Simulation summary

GGA-PBEsol gives MnCo₃ (space group Pm3̄m, no. 221) a B0 of 188 GPa.

GGA-PBE gives substitutional Co in ferrite (iron) (1 in 32) a unit cell dimension a of 2.834 Å, an average nearest-neighbor distance at the 8-coordinate dopant site of 2.451 Å and a change in average atomic volume of 0.320 %.

GGA-PBEsol predicts that ordered FeTe₀.₅S₁.₅ (space group Pm, no. 6) has a crystal density of 6.210 g/cm^3, an average nearest-neighbor distance of 2.250 Å, a unit cell dimension a of 4.627 Å, a lattice constant b of 3.484 Å, a c of 5.574 Å and a conventional unit cell angle β of 93.13 deg.

r²SCAN predicts that a neutral Nb vacancy in TaNbP2 (space group Imm2) (32-atom cell, from the pure elements) has an E_f of 4.95 eV.

HSE06 gives the (11-20) surface of GaAlInP3 (space group P3m1) (9.9 Å film) a CBM depth below vacuum of 4.16 eV.

GGA-PBEsol predicts that the (112̄0) facet of ordered In₀.₄Ga₀.₆As (space group R3m, no. 160) (8.2 Å film) has an average nearest-neighbor distance of 2.475 Å, a film thickness measured between the outermost atomic centers of 7.088 Å and a shortest nearest-neighbor distance of 2.426 Å.

PET-OMAD-S (machine-learned potential) predicts that a neutral Sc monovacancy (site 4 of 4) in Sc₅Ta₅Ge₆ (space group Pm, no. 6) (32-atom cell, from the pure elements) has an E_f of 2.81 eV.

GGA-PBEsol gives a (0001)-oriented film of nickel (about 12 Å thick, with Au for the outermost Ni) a density of states within about 0.2 eV of the Fermi energy of 1.450 states/eV per atom, a spin polarisation in the vicinity of the Fermi level of -77.72 % and a largest on-site spin moment of 0.639 μ_B.

PBEsol+SOC predicts that TaNb2C3 (space group I4/mmm) has a density of states within about 0.2 eV of the Fermi energy of 0.309 states/eV per atom.

GGA-PBE predicts that neutral Sn on the Hf site (14-fold site) in Hf₁₀CuSn₇ (space group P3̄1m, no. 162) (36-atom cell) has an average outward movement of the atoms coordinating the defect site of 0.023 Å and a largest host-atom relaxation distance of 0.124 Å.

In the lab, AlAs (F-43m) shows a formation enthalpy of -116.3 kJ/mol (cubic, 298 K). PET-OMat-S (machine-learned potential) gives zinc-blende AlAs (space group F-43m) a formation energy per atom of -0.48 eV/atom.

LDA predicts that a Si substitutional on In in hexagonal InGaO₃ (1 in 6) has a unit cell dimension a of 3.255 Å, a c of 11.94 Å, an average nearest-neighbor distance at the 6-coordinate dopant site of 1.846 Å and a change in average atomic volume of -2.719 %.

GGA-PBEsol predicts that a neutral Ba monovacancy in double perovskite barium magnesium tungstate (space group Fm3̄m, no. 225) (30-atom cell) (remark: doubtful) has a computed largest energy gap near the Fermi level of 2.767 eV.

r²SCAN predicts that ordered Ta₀.₂₅Nb₀.₇₅N (space group C2, no. 5) (remark: doubtful) has a directionally averaged hole effective mass (harmonic mean) of 0.187 m_0.

When bulk MoIr (Pmma) is measured, the band gap is 0 eV (a metal, no gap). GGA-PBE gives the (100) surface of B19 MoIr (space group Pmma) (6.7 Å film) a computed energy band gap of 0.00 eV.

GGA-PBEsol predicts that Zn₁₅InS₁₆ (space group P3m1, no. 156) has a unit cell dimension a of 7.631 Å and a c of 12.54 Å.

GGA-PBE gives a neutral Gd-on-Y antisite in GdYSb2 (space group R-3m) (28-atom cell) an average outward movement of the atoms coordinating the defect site of 0.013 Å and a largest host-atom relaxation distance of 0.013 Å.

GGA-PBEsol gives SnGe₄Si (space group P3m1, no. 156) a cell volume per atom of 24.2 Å³ per atom.

r²SCAN gives an Au substitutional on Pt in Ir₇Pt (space group P1̄, no. 2) (1 in 4) a density of states within about 0.4 eV of the Fermi energy of 0.994 states/eV per atom.

HSE06+D3(BJ) gives the (010) facet of PbZnO₂ (space group P2₁/m, no. 11) (16.5 Å film) (remark: doubtful: the cells may differ in a second way, such as a distortion that only some of them made, so their differences needn't come from the stated change) a computed Eg^dir of 2.899 eV.

GGA-PBEsol predicts that the (100) facet of ordered Mg₀.₅Cd₀.₅F₂ (space group Cmmm, no. 65) (13.9 Å film) has an ionization potential of 8.28 eV.

HSE06@PBE predicts that the (010) facet of ordered Ga₀.₅Al₀.₅As (space group Cm, no. 8) (8.0 Å film) has a computed Eg^dir of 2.419 eV.

When KLaPdO3 (C2/m) is measured, the volume is 15.97 Å³/atom (294 K, diffraction). MACE-MPA-0 (machine-learned potential) gives KLaPdO3 (space group C2/m) a cell volume per atom of 16.8 Å³ per atom.

PBE+D3(BJ) predicts that a sheet of VAsO5 (space group Pmn21) (2 layers) has a CBM depth below vacuum of 7.13 eV.